DFT results

Calculations on trigonal SnPb2S3 (P-3m1) with LAK yield a mean atomic volume of 27.5 Å3/atom. With PET-OMat-S (machine-learned potential), we obtain for orthorhombic MnV11 (Immm) a mean atomic volume of 13.1 Å3/atom. With PET-MAD-S 1.6 (machine-learned potential), we obtain for monoclinic Ni2Y2CGe2 (C2/m) (at 4 GPa) a mean atomic volume of 15.6 Å3/atom. Calculations on rhombohedral Al3InN4 (R3m) with SCAN+rVV10 yield a mean atomic volume of 11.5 Å3/atom. With PBEsol, we obtain for rhombohedral In4Ga3As4Sb3 (R3m) (+2% biaxial strain in the (0001) plane) a mean atomic volume of 29.2 Å3/atom. Calculations on monoclinic Cd4Se3Te (Cm) (-1.2% biaxial strain in the (100) plane) with PBEsol yield a mean atomic volume of 29.3 Å3/atom. Calculations on In4Ga2AlAs7 (C2) (+1.6% biaxial strain in the (001) plane) with r2SCAN yield a mean atomic volume of 26.4 Å3/atom. With HSEsol, we obtain for tetragonal Co2RhIrMo4 (P4/mmm) a mean atomic volume of 13.2 Å3/atom. With PBEsol, we obtain for monoclinic CdPb5Se6 (C2/m) a mean atomic volume of 27.4 Å3/atom. With r²SCAN+D3(BJ), we obtain for 1T-SiTe2 (P-3m1) a mean atomic volume of 27.8 Å3/atom. With PET-OMat-S (machine-learned potential), we obtain for MgCd4SSe4 (R3m) a mean atomic volume of 28.5 Å3/atom. Calculations on orthorhombic Pd3V4Ti2 (Fmm2) with HSE06 yield a mean atomic volume of 14.5 Å3/atom. With PET-OMAD-S (machine-learned potential), we obtain for monoclinic Sn3Se2Te (P2/m) a mean atomic volume of 27.9 Å3/atom. Calculations on tetragonal Ga5FeOs4 (P4/mmm) with PET-OMat-S (machine-learned potential) yield a mean atomic volume of 13.9 Å3/atom. Calculations on tetragonal Ti2Co4GeAl (P4/mmm) with r2SCAN yield a mean atomic volume of 12.4 Å3/atom. Calculations on rhombohedral SnSb3 (R-3m) with PBEsol yield a mean atomic volume of 28.8 Å3/atom. With HSE06, we obtain for ZnAl4Sb4S (R3m) a mean atomic volume of 27.7 Å3/atom. With bond-order (force field), we obtain for hexagonal ZnTe (P6_422) (-3% biaxial strain in the (10-10) plane) a mean atomic volume of 24.0 Å3/atom. As measured, unstrained ZnTe (F-43m) has a volume of 28.22 Å³/atom (diffraction). With HSE06, we obtain for CsZnP (P-6m2) (-1.6% uniaxial strain along [1-100]) a mean atomic volume of 28.4 Å3/atom. With r2SCAN, we obtain for tetragonal Ni2PdPtMn2 (P4/mmm) (at 4 GPa) a mean atomic volume of 13.1 Å3/atom. With MACE-MPA-0 (machine-learned potential), we obtain for cubic TaBiBa2O6 (Fm-3m) a mean atomic volume of 16.5 Å3/atom. Calculations on tetragonal Pb4RhIr (P4/mmm) with r2SCAN yield a mean atomic volume of 24.3 Å3/atom. With r²SCAN+rVV10, we obtain for AgPbOBr (P4/nmm) a mean atomic volume of 26.4 Å3/atom. Calculations on trigonal Ni2RhCo7 (P3m1) with r2SCAN yield a mean atomic volume of 11.1 Å3/atom.